Simulation summary

Within DFT (PBE), a neutral O interstitial in LaY3O6 in P3m1 (30-atom cell, from the pure elements) (remark: doubtful: it includes the strain energy of another functional's geometry) is found to have a formation energy E_f of 0.7 eV.
a (100)-oriented BiCuSeO surface in No. 129 (film thickness 4.0 Å) was studied in DFT (PBE), where its VBM depth below vacuum equals 3.9 eV.
Within rigid-ion Morse (force field), the (101) surface of ZrO2 in P42/nmc (8.8 Å film) (remark: doubtful) is found to have a surface energy of 1.6 J m-2. Measurements on ZrO2 (tetragonal, P42/nmc) find a mean surface energy of 0.9 J/m² (nanostructure, surface enthalpy, nanocrystalline samples, area from XRD crystallite size, oxide melt solution calorimetry).
Within hybrid DFT (HSE06), Fe substituting for Mo in a sheet of MoSe2 (25% Fe) (remark: doubtful: the k-points may have missed a band edge, or a crossing of bands) is found to have a CBM depth below vacuum of 5.0 eV.
lithium osmate in No. 167 was studied in DFT (PBEsol), where its ΔHf equals -1.4 eV atom⁻¹.
Within DFT (PBE), V_Al⁰ (site 1 of 3) in TaNbAl₆ in No. 65 (biaxial ε∥ = -0.75% on (010) ≡ {001}_tet, 32 atoms/cell) is found to have an electronic DOS in a window of about ±0.4 eV centered on the Fermi energy of 0.291 states/eV per atom.
a (112̄0)-oriented zinc silicon nitride surface in No. 156 (film thickness 6.1 Å) was studied in MACE-MPA-0+D3(BJ) (machine-learned potential), where its surface energy equals 1.5 J m-2.
Within DFT (PBE), Al_In⁰ (site 3 of 5) in In₅AlP₂As₄ in No. 6 (24-atom supercell, referenced to the pure elements) (remark: doubtful) is found to have a formation energy E_f of -0.5 eV.
a (010)-oriented SnGeO₄ surface in No. 65 (film thickness 6.6 Å) was studied in DFT (PBE), where its VBM depth below vacuum equals 7.7 eV.
a (100)-oriented CaNi₂P₂ surface in No. 139 (film thickness 3.9 Å) was studied in PET-OMAD-S (machine-learned potential), where its surface energy equals 1.2 J m-2.
Sn_Ga in MgCdGa₄O₈ in No. 216 (with 25% tin) was studied in DFT-LDA, where its theoretical maximum bandgap in the neighbourhood of the Fermi energy equals 1.460 eV and its theoretical E_gap (HOMO-LUMO) equals 0.000 eV.
Within DFT (PBEsol), AgGaTe2 in I-42d is found to have an atomic volume of 30 Å^3/atom. In experiments on AgGaTe2 (I-42d), the volume is 29.51 Å³/atom (diffraction).